Calculated properties

- KCl (potassium chloride), slab model of the (110) surface, thickness ~9 Å, Cs replacing the outermost K atoms: HSE06@PBE computed E_g^dir 5.085 eV
- Fe4Ni (110) surface (I4/m, no. 87), 13.5-Å-thick slab: DFT (PBE) surface formation energy 2.6 J/m²
- VW4Ge3Si7 (Cm), neutral Si vacancy (site 6 of 7), 30-atom cell: DFT (PBEsol) DOS within ~0.4 eV of E_F 0.371 states/eV per atom
- ZrB12 (zirconium dodecaboride) (Fm-3m, no. 225): DFT (PBEsol) cell volume per atom 8 Å^3/atom; vs measured: volume 7.81 Å³/atom (140 K, diffraction)
- TiW2CN2 (P-6m2, no. 187): DFT (PBEsol) cell volume per atom 10 Å^3/atom
- InS (P63/mmc), sheet, 3 layers: PBE+D3(BJ) cleavage energy E_cl 0.3 J/m²
- Hf4C3N (Pm-3m, no. 221), O-on-C substitution (OC), 1 out of 12: DFT (PBEsol) DOS within ~0.4 eV of E_F 0.175 states/eV per atom
- Ge4H, sheet, with Br for the outermost H: LAK computed energy band gap 0.7 eV